Computed values

In experiments on NiCl2 (R-3m), the ordered moment is 2.11 μB (CdCl2 type, for Ni).
Task: estimate the rev-vdW-DF2 result for CdCl2-type NiCl2 (R-3m).
Answer: stiffness matrix element C44 6.57 GPa, largest local spin magnetic moment μ_spin 1.422 Bohr magnetons and Poisson's ratio (Voigt–Reuss–Hill average) 0.277

Q: What does DFT (LDA) give for MgCd₂Zn₃O₆ (P3m1) (+2% biaxial strain in the (0001) plane)?
A: The unit-cell parameter a is 3.337 Å, the length of lattice vector c is 15.91 Å, the theoretical density is 5.856 g/cm³, the mean nearest-neighbour distance is 1.973 Å, the shortest O–X distance (X in the first shell) is 1.919 Å and the maximum distance from O to its first-shell neighbors is 2.182 Å.

In the lab, HgTe (F-43m) shows a shear modulus of 14.7 GPa and a Young's modulus of 39.4 GPa (290 K, Hill average from single-crystal stiffnesses).
Q: What does DFT-PBE give for rock salt HgTe?
A: The density of states within about 0.2 eV of the Fermi energy is 0.619 states/eV per atom, the mean magnitude of the group velocity on the Fermi surface is 7.494 10⁵ m/s, the Voigt–Reuss–Hill shear modulus is 16.40 GPa, the isotropic Young's modulus in the Voigt–Reuss–Hill (VRH) scheme is 44.09 GPa, the stiffness matrix element C11 is 75.16 GPa and the stiffness matrix element C12 is 33.14 GPa.

Task: estimate the DFT-PBEsol result for Pb₂Zn₂SSe₃ (Pm).
Answer: direction-averaged hole mass mh (harmonic mean) 0.587 m_e

Q: What does DFT-r2SCAN give for Cd₂AsBr (P6̄m2)?
A: The atomic volume is 25.4 Å³ per atom.

Q: What does DFT-PBEsol give for SnSi₆Ge₇ (R3m)?
A: The atomic volume is 22.2 Å³ per atom.

Q: What does PET-OMAD-S (machine-learned potential) give for La2Sc3N5 (Immm)?
A: The compression modulus is 142 GPa.

Q: What does SevenNet-0 (machine-learned potential) give for BaPb2Ti3O9 (Cmmm)?
A: The ΔEf is -2.59 eV atom⁻¹.

Measurements on SiC (phase not stated) find an electron mass of 0.6 m_e (mean value).
Task: estimate the GLLB-SC result for 2H-SiC (P63mc).
Answer: conduction-band effective mass 0.37 m_e

Q: What does DFT (LDA) give for Pb₃ZrNb₂O₉ (Cmmm)?
A: The density of states within about 0.4 eV of the Fermi energy is 0.326 states/eV per atom.

Q: What does DFT-r2SCAN give for Y₂TaNbO₈ (P2)?
A: The conduction-band effective mass is 3.78 m_e.

Q: What does DFT-PBE give for SnAs₂S₂Te₂ (I4̄m2)?
A: The ΔEf is 0.12 eV atom⁻¹.

Task: estimate the DFT-PBE result for a nanosheet of NbMoS₄.
Answer: work function 5.89 eV

Task: estimate the DFT-PBE result for Si₃P₄ (P6₃/m) (at 1 GPa).
Answer: calculated Eg 0.00 eV

Task: estimate the mBJ result for Mg₇ZnO₈ (P2/m) (+3.6% shear strain between [100] and [010]).
Answer: conduction-band effective mass 0.43 m_e

Task: estimate the MACE-MPA-0 (machine-learned potential) result for TiHf₃C₃N (R3m).
Answer: ΔEf -1.21 eV atom⁻¹

Q: What does DFT-PBEsol give for GeSiO₄ (Cmmm) (remark: without LO-TO splitting)?
A: The top zone-centre optical mode is 871 cm-1.

Task: estimate the PET-MAD-S 1.6 (machine-learned potential) result for CuPt-ordered InAlP₂ (-2.4% biaxial strain in the (0001) plane).
Answer: strain energy Es 13.15 meV per atom and average in-plane stress (σxx + σyy)/2 (tensile > 0) -3.941 GPa

Task: estimate the DFT-PBEsol result for a nanosheet of As₂Te₂Se.
Answer: electron affinity (EA) 4.08 eV

Q: What does DFT-PBE give for V₇Fe₂Au₂Ga (Pmmm)?
A: The unit-cell parameter a is 4.771 Å, the cell length b is 4.847 Å and the length of lattice vector c is 14.32 Å.

Q: What does DFT-PBEsol give for WPt (P4/mmm) (-4.5% uniaxial strain along [110]) (remark: without LO-TO splitting)?
A: The top zone-centre optical mode is 172 cm-1.

Task: estimate the DFT-PBEsol result for WTiSi₂ (Pmc2₁) (-2% uniaxial strain along [001]).
Answer: density of states within about 0.2 eV of the Fermi energy 0.677 states/eV per atom, strain energy Es 3.363 meV per atom and applied uniaxial stress (σ > 0 for tension) -3.807 GPa

Q: What does BLYP give for NaCl-type ScS (+1.5% biaxial strain in the (110) plane, other dimensions held)?
A: The frequency of the lowest Γ-point optical mode (negative values denote imaginary frequencies) is 240.2 cm-1.

Task: estimate the PET-OMat-S (machine-learned potential) result for Zr₃Ag₄Ge₂ (P6̄2m) (-1% biaxial strain in the (0001) plane).
Answer: atomic volume 18.7 Å³ per atom

Q: What does GFN1-xTB (tight binding) give for SnSi₉ (I4̄m2) (+0.5% uniaxial strain along [001]) (remark: without LO-TO splitting)?
A: The top zone-centre optical mode is 456 cm-1.

Q: What does DFT-PBEsol give for TiPtSi (F4̄3m)?
A: The ΔEf is -0.99 eV atom⁻¹.

Task: estimate the DFT-PBE result for Ca2Co10Bi3 (R3m).
Answer: largest local spin magnetic moment μ_spin 1.720 Bohr magnetons

Q: What does HSE06@PBE give for W₂SSe₃ (P3m1)?
A: The calculated Eg is 1.22 eV.

Q: What does DFT (LDA) give for RuRh (P2/m) (on the lattice of RuCo)?
A: The density of states within about 0.2 eV of the Fermi energy is 0.815 states/eV per atom.

Task: estimate the optB88-vdW result for RbLiO (P63/mmc).
Answer: ΔEf -1.60 eV atom⁻¹

Q: What does DFT (LDA) give for CuAu-ordered InGaSb₂?
A: The stiffness matrix element C44 is 32.95 GPa, the Poisson's ratio (Voigt–Reuss–Hill average) is 0.281, the calculated Vickers hardness (empirical relation) is 3.877 GPa, the isotropic aggregate VP is 3.834 km/s, the S-wave velocity of the polycrystalline material is 2.116 km/s and the elastic-constant Debye temperature TD is 223.5 K.

Q: What does DFT-PBE give for FeB-type HfSi (remark: without LO-TO splitting)?
A: The top zone-centre optical mode is 395 cm-1.